## C10H8BCl2N2 [#2]
rVV10 results
energy of formation: -0.2 eV/atom

## Ti4Ge2SnPb [#10]
GGA-PBEsol results
energy of formation: -0.3 eV/atom

## cubic perovskite BaVO3
HSE results
remark: doubtful: it includes the strain energy of another functional's geometry
energy of formation: -2.8 eV/atom

## Ti3Cr5 [#65]
GGA-PBEsol results
energy of formation: 0.1 eV/atom

## TiSn2NbSe8 [P3m1]
DFT-LDA results
energy of formation: -0.6 eV/atom

## KVF2Cl2 [P4/mmm]
r²SCAN results
energy of formation: -2.6 eV/atom

## Zr4VCrN6 [C2/m]
r²SCAN results
energy of formation: -1.5 eV/atom

## LiAlTi2O6 [Pmm2]
revTPSS results
remark: doubtful: it includes the strain energy of another functional's geometry
energy of formation: -2.6 eV/atom

## PuGa [#123]
DFT-LDA results
remark: not the ground state
energy of formation: -0.4 eV/atom

## Ta6W5Nb [#71]
r²SCAN results
energy of formation: -0.1 eV/atom

## ordered HgS0.25Se0.75 [#25]
DFT-LDA results
remark: doubtful: it includes the strain energy of another functional's geometry
energy of formation: -0.2 eV/atom

## RbKNaSb [#187]
DFT-LDA results
remark: doubtful: it includes the strain energy of another functional's geometry
energy of formation: -0.5 eV/atom

## Hg5BeS3Se3 [#156]
GGA-PBEsol results
energy of formation: -0.2 eV/atom

## C16H4Cl4Bi4 [P-1]
DFT-LDA results
remark: doubtful: it includes the strain energy of another functional's geometry
energy of formation: 0.4 eV/atom

## C8H6O2 [#14]
SOGGA11 results
remark: doubtful: it includes the strain energy of another functional's geometry
energy of formation: -0.1 eV/atom

## HgAsSb [#129]
HSE results
remark: doubtful: it includes the strain energy of another functional's geometry
energy of formation: 0.1 eV/atom

## BiAs2SbSe2Te4 [Pm]
r²SCAN results
remark: doubtful: it includes the strain energy of another functional's geometry
energy of formation: -0.1 eV/atom

## Heusler Ni2FeAl
GGA-PBEsol results
energy of formation: -0.3 eV/atom

## Ag3NbS3Te [#160]
GGA-PBEsol results
energy of formation: -0.4 eV/atom

## TiW4 [I4/m]
PET-OMat-S (machine-learned potential) results
energy of formation: -0.1 eV/atom

## Ti5Al2C2N [R-3m]
PET-OMat-S (machine-learned potential) results
energy of formation: -1.0 eV/atom

## Hf4Zr2FeAs2 [#38]
MS0 results
remark: doubtful: it includes the strain energy of another functional's geometry
energy of formation: -0.6 eV/atom

## Bi2WO6 [#12]
r²SCAN results
remark: doubtful: it includes the strain energy of another functional's geometry
energy of formation: -1.8 eV/atom
measured: Bi2WO6 (Pca21): formation enthalpy -1441 kJ/mol (oxide-melt solution calorimetry)

## ordered W0.5Mo0.5O3 [#123]
BLYP results
remark: doubtful: it includes the strain energy of another functional's geometry
energy of formation: -2.1 eV/atom

## BaAgBiS3 [#11]
GGA-PBEsol results
energy of formation: -0.9 eV/atom

## ordered MgS0.5Te0.5 [#160]
GGA-PBEsol results
energy of formation: -1.1 eV/atom

## ZrTi3Co2Pb2 [#6]
PET-OMat-S (machine-learned potential) results
energy of formation: -0.1 eV/atom

## Mn8Ge [I4/mmm]
r²SCAN results
remark: doubtful: a missing or small moment may come from starting with too little spin, or none
energy of formation: 0.4 eV/atom

## Cs4In4As3P [#1]
r2SCAN+SOC results
remark: doubtful: it includes the strain energy of another functional's geometry
energy of formation: -0.6 eV/atom

## ordered K0.25Rb0.75I [#65]
r2SCAN-L results
energy of formation: -1.8 eV/atom

## C12H16Cl2AuN4O8 [#2]
rVV10 results
energy of formation: -0.1 eV/atom

## K3FeO4 [#139]
SCAN+rVV10 results
energy of formation: -1.5 eV/atom